Computed values

Task: estimate the PBE0 result for NiSe₆Br₂ (P-1).
Answer: calculated band gap 2.5 eV

Q: What does PBEsol+D3(BJ) give for CsCl-type calcium oxide?
A: The calculated smallest direct gap is 2.918 eV.
In experiments on CaO (Fm-3m), the smallest direct gap is 7.08 eV (assigned to Γ though others put the least direct gap at X, at an unstated temperature).

Q: What does PBEsol give for TaSi (Pnma) (+1% uniaxial strain along [001])?
A: The lowest optical phonon at the zone centre (negative if imaginary) is 95.96 cm⁻¹.

Q: What does rVV10 give for TaPtSe₃Te (Cm) (-3.6% biaxial strain in the (100) plane, other dimensions held) (remark: doubtful: the average over energy may be far from the value at the Fermi level itself, and can even change the other way)?
A: The density of states within about 0.2 eV of the Fermi level is 0.563 states/eV per atom.